Calculated properties

tetragonal SnSi<sub>7</sub> in I-42m
functional: DFT (PBEsol)
calculated E<sub>g</sub>: 0.33 eV

rhombohedral KNaI<sub>2</sub> in R-3m, -1.5% equibiaxial strain in (0001)
functional: GW (G0W0 from PBE)
calculated E<sub>g</sub>: 5.93 eV

orthorhombic CsCu<sub>2</sub>I<sub>3</sub> in Cmcm
functional: PBEsol0
calculated E<sub>g</sub>: 3.75 eV

rhombohedral Li<sub>2</sub>TaNbO<sub>6</sub> in R3, +1.2% equibiaxial strain in (0001)
functional: DFT (PBE)
calculated E<sub>g</sub>: 4.08 eV

hexagonal Ge<sub>3</sub>Si<sub>3</sub>N<sub>8</sub> in P-6
functional: HSE03
calculated E<sub>g</sub>: 4.28 eV

PbSnTe2 in Pmma, +1% biaxial strain in the (001) plane
functional: DFT (PBEsol)
calculated E<sub>g</sub>: 0.00 eV

hexagonal HgZnS<sub>2</sub> in P6<sub>3</sub>mc, [1-100]–[0001] shear strain: +6.75%
functional: TPSS
calculated E<sub>g</sub>: 0.53 eV

In2GaAlO6 in P-6m2
functional: DFT-LDA
calculated E<sub>g</sub>: 1.52 eV

M'-YTaO<sub>4</sub>
functional: HSE06@PBE
calculated E<sub>g</sub>: 5.96 eV
experimental value: optical gap 5.1 eV (at an unstated temperature, from absorption and luminescence, on a powder)

tetragonal YPd<sub>3</sub>Ge in P4mm, +2% equibiaxial strain in (001)
functional: DFT (PBEsol)
calculated E<sub>g</sub>: 0.00 eV

GeSb2S2Te2 in R3m, +3% biaxial strain in the (0001) plane, other dimensions held
functional: HSE06 hybrid DFT
calculated E<sub>g</sub>: 0.80 eV

monoclinic Sc<sub>5</sub>Al<sub>2</sub>N<sub>7</sub> in C2/m, -1.5% biaxial strain parallel to (001), zero out-of-plane strain
functional: WC
calculated E<sub>g</sub>: 0.24 eV

orthorhombic MgCdF<sub>4</sub> in Cmmm
functional: HSE06 hybrid DFT
calculated E<sub>g</sub>: 6.39 eV

tetragonal BaSnZr<sub>2</sub>O<sub>6</sub> in P4/mmm, at p = 4 GPa
functional: HSE06@PBE
calculated E<sub>g</sub>: 4.30 eV

GeSn3C4 in R3m
functional: DFT (PBEsol)
calculated E<sub>g</sub>: 0.00 eV

GeTiO3 in P4mm
functional: B3PW91
calculated E<sub>g</sub>: 3.15 eV

Pb3Sn2S5 in C2/m
functional: DFT (PBEsol)
calculated E<sub>g</sub>: 0.00 eV

orthorhombic Hf<sub>2</sub>ZrTiO<sub>8</sub> in Pmm2, at p = 4.5 GPa
functional: DFT-LDA
calculated E<sub>g</sub>: 2.67 eV

trigonal Sn<sub>3</sub>Pb<sub>3</sub>Si<sub>2</sub> in P3m1, [1-100] axis strained uniaxially by -1%
functional: PW91
calculated E<sub>g</sub>: 0.00 eV

monoclinic MgCd<sub>2</sub>HgS<sub>4</sub> in Cm
functional: DFT (PBEsol)
calculated E<sub>g</sub>: 1.03 eV

W3MoS2Se6 in P3m1, -1.6% biaxial strain in the (0001) plane
functional: GLLB-SC
calculated E<sub>g</sub>: 0.83 eV

ZrW2TiSi4 in Pm, -0.75% biaxial strain in the (001) plane
functional: r2SCAN meta-GGA
calculated E<sub>g</sub>: 0.00 eV

trigonal Y<sub>3</sub>Sc<sub>2</sub>AlN<sub>6</sub> in P3m1, P3m1 ordered phase, 14% dissimilar pairs
functional: DFT (PBE)
calculated E<sub>g</sub>: 0.16 eV

B1 LiCl, +1% equibiaxial strain in (110)
functional: PBE0
calculated E<sub>g</sub>: 8.57 eV
experimental value: unstrained LiCl (NaCl structure, Fm-3m): band gap 9.5 eV (approximate value)